Simulation summary

## trigonal Sc2O2S (scandium oxysulphide) in P-3m1, #164, ε_biax = +1.5% in the (0001) plane
WC results
cell volume per atom: 13.5 Å³ per atom
expt.: unstrained Sc2O2S (P63/mmc): volume 13.43 Å³/atom (diffraction)